{"compound": "K2PbO2", "space_group": "P-1", "method": "G0W0 with spin-orbit coupling", "computed bandgap [eV]": 3.55}
{"compound": "kravtsovite (PdAg₂S)", "method": "HSE06", "computed bandgap [eV]": 0.00}
{"compound": "defect chalcopyrite cadmium indium selenide", "space_group": "I4̄", "method": "HSE06", "computed bandgap [eV]": 1.85, "observed": "band gap = 1.3 eV (β, indirect, absorption edge)"}
{"compound": "NaAlH4", "space_group": "I41/a", "method": "HSE06", "computed bandgap [eV]": 5.81}
{"compound": "hexagonal lanthanum(III) oxide", "space_group": "P3̄m1", "method": "HSE06", "computed bandgap [eV]": 5.28, "observed": "band gap = 5.7 eV"}
{"compound": "RhPdCuSn", "space_group": "F4̄3m", "method": "r2SCAN", "computed bandgap [eV]": 0.00}
{"compound": "Eu2YO4Br", "space_group": "R-3m", "method": "r2SCAN", "computed bandgap [eV]": 0.36}
{"compound": "CuCdI₃", "space_group": "P3̄1m", "method": "DD-r2SCANH with spin-orbit coupling", "computed bandgap [eV]": 2.85}
{"compound": "PrZn₃P₃", "space_group": "P6₃/mmc", "method": "HSE06", "remark": "4f levels left out", "computed bandgap [eV]": 0.46}
{"compound": "boron fluoride oxide", "space_group": "Pmn2₁", "method": "r2SCAN+D4", "computed bandgap [eV]": 9.83}
{"compound": "α-PbO2-type tin(IV) oxide", "space_group": "Pbcn", "method": "r2SCAN+rVV10", "computed bandgap [eV]": 2.13, "observed": "SnO2 (Pbcn): band gap = 3.74 eV (film, optical transmission)"}
{"compound": "Li₄AsCl", "space_group": "I4₁/amd", "method": "HSE06", "computed bandgap [eV]": 2.60}
{"compound": "strontium lutetium oxide", "space_group": "Fd3̄m", "method": "DD-r2SCANH with spin-orbit coupling", "computed bandgap [eV]": 6.16}
{"compound": "ordered Mg₀.₇₅Hg₀.₂₅Te", "space_group": "P4̄3m", "method": "HSE06", "computed bandgap [eV]": 1.78}
{"compound": "PdO2", "space_group": "P-3m1", "method": "HSE06", "computed bandgap [eV]": 2.43}
{"compound": "HfGeS", "space_group": "P4/nmm", "method": "HSE06", "computed bandgap [eV]": 0.00}